When hcp elemental magnesium [P63/mmc] (under biaxial strain of +3% in the (10-10) plane) is calculated with PET-OMAD-S (machine-learned potential) (remark: without LO-TO splitting), the highest zone-center phonon frequency is 236 cm-1. In the lab, unstrained Mg (hcp, P63/mmc) shows a highest zone-centre phonon of 7.23 THz (290 K, Γ3+ mode, from force-constant fit to measured phonon data). We ran PET-OMat-S (machine-learned potential) on disodium telluride [Fm-3m] and found that its volume is 32.9 Å³/atom. Measurements on it find a volume of 32.60 Å³/atom (diffraction). We ran DFT-PBE on rock-salt YS [Fm-3m] and found that its volume is 21.1 Å³/atom. Experiment gives YS (Fm-3m) a volume of 20.65 Å³/atom (diffraction). We ran DFT-PBEsol on zinc-blende ZnSe [F-43m] (under biaxial strain of +3% in the (110) plane, other dimensions fixed) and found that its mean distance to the nearest neighbour is 2.477 Å, its shortest distance from Se to its first shell of neighbours is 2.477 Å and its longest distance from Se to its first shell of neighbours is 2.497 Å. We ran PET-OMat-S (machine-learned potential) on hcp elemental cadmium (pressure: 4 GPa) and found that its lowest optical phonon at the zone centre (negative if imaginary) is 67.52 cm⁻¹. We ran DFT (LDA) on LiBaAs [P-6m2] (at 0.5 GPa) and found that its hole mass (harmonic mean over directions) is 0.133 m_e. We ran PET-OMAD-S (machine-learned potential) on rutile zinc(II) fluoride [P42/mnm] and found that its lowest optical phonon at the zone centre (negative if imaginary) is -40.57 cm⁻¹. When the Pt-Au compound PtAu [R-3m] is calculated with AM05, the density of states within about 0.2 eV of the Fermi level is 0.580 states/eV per atom and the mean Fermi velocity is 6.416 10⁵ m/s. We ran DFT (r2SCAN) on hexagonal close-packed lutecium (pressure: 8 GPa) and found that its phonon-limited resistivity at 300 K is 45.7 μΩ cm. Experimentally, Lu (hcp, P63/mmc) at ambient pressure has a resistivity of 58.2 μΩ cm (298 K). We ran DFT-PBEsol on delafossite copper(I) gallium oxide (under biaxial strain of +2% in the (0001) plane) and found that its lattice constant a is 3.033 Å, its lattice constant c is 17.00 Å, its density is 6.080 g/cm³, its mean distance to the nearest neighbour is 1.884 Å, its shortest distance from O to its first shell of neighbours is 1.842 Å and its longest distance from O to its first shell of neighbours is 2.012 Å. Experimentally, unstrained CuGaO2 (R-3m) has a density of 6.034 g/cm³ (X-ray). Experimentally, unstrained CuGaO2 (delafossite, R-3m) has a = 2.98 Å. We ran DFT-PBEsol on β-Sn [I41/amd] (+2.4% biaxial strain in the (001) plane) and found that its theoretical band gap is 0.00 eV. Measurements on unstrained Sn (I41/amd) find a band gap of 0 eV (a metal, no gap). We ran PET-OMAD-S (machine-learned potential) on anatase titanium(IV) oxide (pressure: 5 GPa) and found that its shear modulus (Hill average) is 56.69 GPa, its Young's modulus (Hill average) is 155.2 GPa, its elastic constant C11 is 399.3 GPa, its elastic constant C12 is 148.6 GPa, its elastic constant C13 is 155.6 GPa and its elastic constant C33 is 189.8 GPa. Experiment gives TiO2 (phase not stated) at ambient pressure a Young's modulus of 283 GPa (298 K, isotropic average from single-crystal elastic constants). Experiment gives TiO2 (rutile, P42/mnm) at ambient pressure a shear modulus of 112.4 GPa (ultrasonic). We ran DFT (r2SCAN) on SrHgO2 [R-3m] (remark: without LO-TO splitting) and found that its highest zone-center phonon frequency is 655 cm-1. When the Ta-Au compound Ta3Au [Pm-3n] (at the lattice parameters of Zr3Au) is calculated with DFT-PBE, the density of states within about 0.2 eV of the Fermi level is 1.571 states/eV per atom. When rock-salt zirconium(III) nitride [Fm-3m] is calculated with DFT-PBEsol, the lattice constant a is 4.555 Å, the density is 7.397 g/cm³, the mean distance to the nearest neighbour is 2.277 Å and the mean distance from Zr to its 6 nearest neighbours is 2.277 Å. In the lab, ZrN (Fm-3m) shows a = 4.577 Å (fcc) and a density of 7.3 g/cm³ (B1, X-ray). When zinc-blende SnGe (under biaxial strain of +3% in the (001) plane) is calculated with PET-OMAD-S (machine-learned potential), the volume is 29.3 Å³/atom. When gallium aluminum phosphide (GaAlP2) [P-4m2] is calculated with DFT-PBEsol, the density is 3.245 g/cm³, the mean distance to the nearest neighbour is 2.362 Å, the lattice constant a is 3.859 Å, the lattice constant c is 5.452 Å and the mean distance from the P site to its 4 nearest neighbours is 2.362 Å. When WIr2Al [P4/mmm] is calculated with DFT-PBEsol, the elastic constant C13 is 206.9 GPa, the elastic constant C33 is 417.8 GPa, the elastic constant C44 is 203.4 GPa, the Drude plasma energy (mean over directions) is 5.784 eV, the Drude plasma energy (in the basal plane) is 5.755 eV and the Drude plasma energy (along c) is 5.841 eV. When Ag3Rh [Pm-3m] is calculated with DFT-PBEsol, the volume is 15.8 Å³/atom. When calcium tin fluoride (CaSnF6) [Fm-3m] (at the lattice parameters of CaPbF6) is calculated with vdW-DF-C09, the theoretical smallest direct gap is 4.803 eV. When InAl2BN4 [P-42m] (uniaxial strain ε = +1% along [001]) is calculated with DFT-PBEsol, the mean electron effective mass is 0.27 m_e. We ran PET-OMat-S (machine-learned potential) on zinc-blende cadmium(II) telluride [F-43m] (pressure: 3 GPa) and found that its volume is 33.8 Å³/atom. When CdTe (F-43m) at ambient pressure is measured, the volume is 34.01 Å³/atom (diffraction). We ran DFT-PBEsol on Rh3Ag [P4/mmm] (remark: doubtful) and found that its density is 12.11 g/cm³. When zinc-blende gallium monoarsenide (under biaxial strain of +3% in the (001) plane) is calculated with CHGNet 0.3.0+D3(BJ) (machine-learned potential), the energy relative to the unstrained cell is 2.712 meV/atom and the mean in-plane stress, positive in tension is 0.471 GPa. We ran DFT-PBEsol on cubic mercury difluoride and found that its volume is 14.2 Å³/atom. As measured, it has a volume of 14.17 Å³/atom (diffraction). We ran LAK on the Li-Au-Ga compound Li2AuGa [F-43m] and found that its density of states within about 0.2 eV of the Fermi level is 0.288 states/eV per atom and its mean Fermi velocity is 10.80 10⁵ m/s. When gallium aluminum arsenide (Ga2AlAs3) [I-4m2] is calculated with PET-OMAD-S (machine-learned potential), the bulk modulus is 65 GPa. When In2PAs [R-3m] is calculated with DFT (r2SCAN), the lowest optical phonon at the zone centre (negative if imaginary) is 85.42 cm⁻¹. When B3 aluminum monophosphide is calculated with PET-OMAD-S+D3(BJ) (machine-learned potential), the mean lattice thermal conductivity at 300 K is 89.00 W/(m K) and the mean lattice thermal conductivity at 300 K with a single isotope of each element is 89.00 W/(m K). When it is measured, the thermal conductivity is 90 W/(m K) (zincblende, 298 K). We ran DFT (r2SCAN) on WPtSi [F-43m] and found that its density of states within about 0.2 eV of the Fermi level is 1.116 states/eV per atom and its mean Fermi velocity is 2.943 10⁵ m/s. We ran optB88-vdW on CsCl-type MgRh and found that its formation energy is -0.42 eV/atom. When defect chalcopyrite cadmium aluminum selenide [I-4] is calculated with PET-OMAD-S (machine-learned potential), the volume is 25.3 Å³/atom. Experiment gives it a volume of 25.20 Å³/atom (diffraction).